Computed values

In experiments on Pt2V (Immm), the formation enthalpy is -111.6 kJ/mol (direct synthesis calorimetry at 1473 K). At the vdW-DF-cx level, MoPt2-type Pt₂V (space group Immm) (remark: doubtful: it includes the strain energy of another functional's geometry) shows a formation enthalpy of -0.57 eV/atom.

According to LDA, Ti4InPb (space group C2/m) (2 + 2 superlattice) (remark: doubtful: it includes the strain energy of another functional's geometry) has a formation enthalpy of -0.13 eV/atom.

According to optB86b-vdW, Hg2OTe (space group I-42d) (remark: doubtful: it includes the strain energy of another functional's geometry) has a formation enthalpy of -0.14 eV/atom.

According to PBEsol, Fe2CoAl2Ga2 (space group Fmmm) (1 + 1 superlattice) has a formation enthalpy of -0.28 eV/atom.

At the AM05 level, NiPtAuZn (space group P4/mmm) (1 + 1 superlattice) (remark: doubtful: it includes the strain energy of another functional's geometry) shows a formation enthalpy of -0.20 eV/atom.

At the HSE06 level, Mo₂B₃ (molybdenum boride) (space group Cmcm) shows a formation enthalpy of -0.40 eV/atom.

According to r2SCAN+D3(BJ), Ru₂Si (ruthenium silicide) (space group Pnma) has a formation enthalpy of -0.43 eV/atom.

According to r2SCAN-L, intermetallic Fe₂Co₂PtNi (space group P6mm) (superlattice with a 1 + 1 repeat) (remark: doubtful: it includes the strain energy of another functional's geometry) has a formation enthalpy of 0.01 eV/atom.

According to PET-OMat-S (machine-learned potential), Cs2BiSbTe4 (space group Pm) (2 + 2 superlattice) has a formation enthalpy of -0.58 eV/atom.

At the PBEsol level, intermetallic Zr₄Co₄NiPd (space group Pmmm) (superlattice with a 1 + 1 repeat) shows a formation enthalpy of -0.39 eV/atom.

At the MS-PBEl level, intermetallic MgHfZrPd (space group P4mm) (remark: doubtful: it includes the strain energy of another functional's geometry) shows a formation enthalpy of -0.43 eV/atom.

According to SevenNet-0 (machine-learned potential), AuCuCoSn (space group Pmmm) has a formation enthalpy of 0.10 eV/atom.

At the HSE06 level, intermetallic PdAl₂ (space group Fm3̄m) (remark: doubtful: it includes the strain energy of another functional's geometry) shows a formation enthalpy of -0.72 eV/atom.

As measured, Ti2Cu3 (P4/nmm) has a formation enthalpy of -46.8 kJ/mol (calorimetry). At the r2SCAN level, intermetallic Ti₂Cu₃ (space group P4/nmm) (remark: doubtful: it includes the strain energy of another functional's geometry) shows a formation enthalpy of -0.13 eV/atom.

At the r2SCAN level, C₂Cr₂GaSnV₂ (space group P3m1) (superlattice with a 1 + 1 repeat) (remark: doubtful) shows a formation enthalpy of -0.24 eV/atom.

At the r2SCAN-L level, intermetallic NpAl₂ (space group P6/mmm) (remark: doubtful: it includes the strain energy of another functional's geometry) shows a formation enthalpy of -0.28 eV/atom.